DFT results

Formula	Symmetry	System	Method	Remark	Highest optical phonon frequency at Γ [cm^-1]	measured
LaSc	P4/mmm, #123	-2% biaxial strain in the (001) plane	DFT (PBEsol)	without LO-TO splitting	160	-
MgIn2S4	Fd-3m, #227	-	WC	without LO-TO splitting	345	-
NbP	I41md, #109	-3% biaxial strain in the (110) plane, other dimensions held	PET-OMat-S (machine-learned potential)	without LO-TO splitting	430	unstrained NbP (non-centrosymmetric body-centred tetragonal (NbAs type), I41md): highest zone-centre phonon = 389.2 cm⁻¹ (single crystal, 300 K, polarized micro-Raman)
YScInN3	P3m1, #156	-	PET-MAD-S 1.6 (machine-learned potential)	without LO-TO splitting	611	-
Ge3Hf3N8	P-6, #174	-	PET-OMAD-S (machine-learned potential)	without LO-TO splitting	863	-
TiN	Fm-3m	on the lattice of ZrN	DFT (PBEsol)	without LO-TO splitting	257	-
beta-Si3N4	-	-2.4% biaxial strain in the (10-10) plane, other dimensions held	DFT (PBEsol)	without LO-TO splitting	1101	unstrained Si3N4 (beta, P63/m): highest zone-centre phonon = 1045 cm⁻¹ (ceramic, 300 K, micro-Raman)
Ruddlesden-Popper Sr2SnO4	I4/mmm, #139	+1.2% biaxial strain in the (100) plane	DFT (PBEsol)	without LO-TO splitting	719	-
W2PtSi3	Cm	-	PET-OMAD-S (machine-learned potential)	without LO-TO splitting	407	-
alpha-Li3N	-	+3% biaxial strain in the (10-10) plane	DFT (PBEsol)	without LO-TO splitting	618	-
Pb2ZrNbO6	I4mm	-	MACE-MPA-0 (machine-learned potential)	without LO-TO splitting	699	-
Mo2S2SeTe	P3m1, #156	+2% uniaxial strain along [0001], other dimensions held	PBE+D3(BJ)	without LO-TO splitting	444	-
Mg2TiGeO6	R3	-	MACE-MPA-0 (machine-learned potential)	without LO-TO splitting	684	-
RbCl	Pm-3m, #221	-	DFT (PBE)	without LO-TO splitting	84	RbCl (Fm-3m): highest zone-centre phonon = 118 cm⁻¹ (film, far-infrared transmission)
Ca2NH	P-3m1, #164	+3% shear strain between [11-20] and [1-100]	DFT (PBE)	without LO-TO splitting	739	-
wurtzite CdTe	P63mc	-	PET-OMat-S (machine-learned potential)	without LO-TO splitting	134	CdTe (F-43m): highest zone-centre phonon = 141 cm⁻¹ (Raman scattering)
CuAu2AgSn4	P2/m, #10	-	SevenNet-l3i5 (machine-learned potential)	without LO-TO splitting	162	-
Ba2SrNb3O9	P4/mmm, #123	-	SevenNet-l3i5 (machine-learned potential)	without LO-TO splitting	549	-
tetragonal SnP	-	-2% biaxial strain in the (001) plane	DFT (PBE)	without LO-TO splitting	243	-
Sr2TeO5	C2/c, #15	-	SevenNet-0 (machine-learned potential)	without LO-TO splitting	678	-
Mg4HfN4	P-43m	-	TPSS	without LO-TO splitting	665	-
InAlO3	R3m, #160	+1.6% uniaxial strain along [0001], other dimensions held	DFT (PBE)	without LO-TO splitting	607	-
zinc-blende AlAs	F-43m	-	DFT (PBEsol)	without LO-TO splitting	354	highest zone-centre phonon = 363 cm⁻¹ (zinc blende, Raman)
dhcp Al	-	+1% biaxial strain in the (0001) plane	revPBE	without LO-TO splitting	318	-